{"formula": "CeCr4Se8", "sg": "R-3m", "xc": "HSE06", "calculated Eg (one spin channel) [eV]": 2.00}
{"formula": "Ca2Zn4InGe3", "sg": "P-4m2", "xc": "r2SCAN", "NN Zn–Ge separation [Å]": 2.41, "NN Zn–In separation [Å]": 2.67, "NN Ca–Ge separation [Å]": 3.23}
{"formula": "bismuth antimonide", "sg": "P2/m", "xc": "r²SCAN+rVV10", "N(EF) including spin-orbit coupling [per eV per atom]": 0.07}
{"formula": "PbHgIn2I4", "sg": "C2/m", "xc": "r²SCAN+rVV10", "atomic volume [Å³/atom]": 37.2}
{"formula": "C8H6EuNO8", "sg": "P-1", "measured": "volume = 11.24 Å³/atom (93 K, diffraction)", "xc": "r²SCAN+rVV10", "atomic volume [Å³/atom]": 10.6}
{"formula": "MgZn2-type EuMg2", "xc": "r2SCAN", "maximum integrated spin magnetization within an atomic sphere [μB]": 7.04, "energy of the lowest competing magnetic order relative to the lowest altermagnetic order [meV per magnetic atom]": -16}
{"formula": "Sc2CrNpO8", "sg": "Cmmm", "xc": "r2SCAN", "conduction-band density-of-states effective mass [m_e]": 10, "effective conduction band density of states (300 K) [cm^-3]": 8.1e+20, "gap to the next-higher conduction band in the same spin channel [eV]": 0.73, "mh* [m_e]": 14, "valence band DOS mass [m_e]": 10, "effective density of states in the valence band at 300 K [cm^-3]": 8.4e+20}
{"formula": "RhPt2B", "sg": "Cm", "xc": "r2SCAN", "CIE L*": 82, "CIE 1976 a* coordinate": 1, "yellowness (b*)": 5, "colour coordinate C* (CIELAB)": 5}
{"formula": "europium orthochromite (EuCrO3)", "case": "Mössbauer hyperfine parameters of 151Eu", "xc": "r2SCAN", "Eu Mössbauer shift δ (w.r.t. EuF3) [mm/s]": -1.8}
{"formula": "PdAu6Zn8", "sg": "R-3", "xc": "r2SCAN", "ΔHf [eV atom⁻¹]": -0.20}
{"formula": "BaSr2Ca2F10", "sg": "I4/mmm", "xc": "r2SCAN", "electron effective mass [m_e]": 0.98}
{"formula": "Sc6SnSe5", "sg": "C2/m", "xc": "HSE06", "calculated E_gap [eV]": 0.00}
{"formula": "SrTiNbIr2", "sg": "I-4m2", "xc": "r2SCAN", "ε″ (interband, 3 eV)": 12, "ε″ (interband, 5 eV)": 15}
{"formula": "K4CuV5O15Cl", "sg": "P4", "xc": "r²SCAN+U", "E_hull [meV/atom]": 0.0, "density ρ [g/cm3]": 2.91}
{"formula": "Sc3Pd2Al", "sg": "P4/mmm", "xc": "r2SCAN", "small-sphere absorption in water over the 400–700 nm range [μm²/μm³]": 25, "small-sphere absorption in water over the 700–1350 nm range [μm²/μm³]": 7.1}
{"formula": "Cu2ScTe3", "sg": "C2/m", "xc": "r²SCAN+rVV10", "NN Cu–Te separation [Å]": 2.57, "NN Sc–Te separation [Å]": 2.85}
{"formula": "Zr4CoGa12", "sg": "Im-3m", "xc": "r2SCAN", "R at λ = 450 nm [%]": 54, "R at λ = 550 nm [%]": 53, "R at λ = 633 nm [%]": 56, "R at λ = 650 nm [%]": 56}
{"formula": "Mg5Zn4Al4", "sg": "I4/m", "xc": "r2SCAN", "R at λ = 450 nm [%]": 84, "R at λ = 550 nm [%]": 82, "R at λ = 633 nm [%]": 79, "R at λ = 650 nm [%]": 79}
{"formula": "Y2Ru3Ge5", "sg": "Ibam", "xc": "r2SCAN", "density of states at the Fermi level [per eV per atom]": 0.15}
{"formula": "BaPt4B", "sg": "P6/mmm", "xc": "r2SCAN", "elastic modulus c11 [GPa]": 209, "elastic modulus c12 [GPa]": 135, "elastic modulus c13 [GPa]": 122, "elastic modulus c33 [GPa]": 289, "elastic modulus c44 [GPa]": 50.2}
{"formula": "LaYAgZn", "sg": "F-43m", "xc": "r2SCAN", "R at λ = 450 nm [%]": 52, "R at λ = 550 nm [%]": 44, "R at λ = 633 nm [%]": 51, "R at λ = 650 nm [%]": 53}
{"formula": "FeAl3", "sg": "P42/mnm", "xc": "HSE06", "calculated E_gap [eV]": 0.66}
{"formula": "YIr4Si2", "sg": "P42/mnm", "xc": "r2SCAN", "ΔHf [eV atom⁻¹]": -0.86}
{"formula": "Cs2YGaI6", "sg": "Fm-3m", "xc": "r²SCAN+rVV10", "electron effective mass [m_e]": 1.00}
{"formula": "La2Ni3PdSb4", "sg": "P-4m2", "xc": "r2SCAN", "density of states at the Fermi level [per eV per atom]": 0.39}
{"formula": "Zn6Ga5", "sg": "C2/m", "xc": "r2SCAN", "Zn 3d PDOS at EF (states/eV/Zn atom)": 0.010, "Ga 4s PDOS at EF (states/eV/Ga atom)": 0.097, "Ga 4p PDOS at EF (states/eV/Ga atom)": 0.30}
{"formula": "Ag5Au6Bi", "sg": "Immm", "xc": "r2SCAN", "atomic volume [Å³/atom]": 18.4}
{"formula": "Ca2AgIn8", "sg": "P4/mmm", "xc": "r2SCAN", "ε″ (interband, 0.5 eV)": 101, "ε″ (interband, 0.75 eV)": 76, "ε″ (interband, 1 eV)": 51, "ε″ (interband, 1.25 eV)": 48, "ε″ (interband, 1.5 eV)": 37, "ε″ (interband, 2 eV)": 17}
{"formula": "PtZnGa2", "sg": "Cmcm", "xc": "r2SCAN", "CIE L*": 80, "CIE 1976 a* coordinate": 0.00, "yellowness (b*)": 0.00, "colour coordinate C* (CIELAB)": 0.00}
{"formula": "Hf4NiAs", "sg": "I422", "xc": "r2SCAN", "zz component of the Hf electric-field-gradient tensor in its principal axis system [×10²¹ V/m²]": -10.0, "ηQ(Hf)": 0.31, "magnitude of the Hf quadrupole coupling constant [MHz]": 818, "highest pure quadrupole resonance frequency of hafnium [MHz]": 174, "zz component of the Ni electric-field-gradient tensor in its principal axis system [×10²¹ V/m²]": -1.16, "ηQ(Ni)": 0.00}
{"formula": "K2PtRh2Se6", "sg": "C2/m", "xc": "r²SCAN+rVV10", "ΔHf [eV atom⁻¹]": -0.77}
{"formula": "Zr3Ga7", "sg": "C2/m", "xc": "r2SCAN", "small-sphere absorption in water over the 400–700 nm range [μm²/μm³]": 11, "small-sphere absorption in water over the 700–1350 nm range [μm²/μm³]": 4.6}